DFT results

| formula | symmetry | system | functional | remark | result | experiment |
|---|---|---|---|---|---|---|
| KRbBi2F8 | P2/m | - | WC | - | average volume per atom 17.4 A^3/atom | - |
| HfSnSe4 | - | atomically thin sheet | WC | - | calculated band-gap energy 0.00 eV | - |
| NdSb | I4/mmm | - | PBEsol | - | near-Fermi-level density of states (DOS, window half-width ≈ 0.4 eV) 2.777 states/eV per atom; largest on-site spin moment 3.004 Bohr magnetons | NdSb (phase not stated): ordered moment = 2.99 μB (for Nd, 4.2 K) |
| CdZrO3 | Pm-3m | - | r2SCAN | - | formation enthalpy -2.42 eV/atom | - |
| KYAg8 | C2/m | - | r2SCAN+SOC | - | near-Fermi-level density of states (DOS, window half-width ≈ 0.2 eV) 0.301 states/eV per atom | - |
| NbZrGe2O8 | P-4m2 | - | LAK | doubtful | near-Fermi-level density of states (DOS, window half-width ≈ 0.4 eV) 0.182 states/eV per atom | - |
| ordered CdS0.5Se0.5 | P3m1 | (0001)-plane biaxial strain: +2.25% | PBE+D4 | - | wavenumber of the lowest-lying optical phonon at the Brillouin zone centre (negative if imaginary) 32.34 cm-1 | - |
| Na2PtO2 | Immm | (001)-plane biaxial strain: +1.2% | PBE | doubtful | hole eff. mass (directional harmonic avg.) 2.424 mₑ | - |
| KF | Fm-3m | -2% [001] uniaxial strain | revPBE+D3(BJ) | - | average volume per atom 19.0 A^3/atom | unstrained KF (Fm-3m): volume = 19.11 Å³/atom (diffraction) |
| TaSbO5 | Cmmm | at a pressure of 10 GPa | PBEsol | - | average volume per atom 17.3 A^3/atom | - |
| WMoS4 | P-6m2 | +2.4% uniaxial strain along [0001] | PBE+D3(BJ) | - | average transverse strain -0.070 % | - |
| Zr3Al3C5 | P6_3/mmc | -1.5% [1-100] uniaxial strain | revPBE | - | near-Fermi-level density of states (DOS, window half-width ≈ 0.4 eV) 0.094 states/eV per atom | - |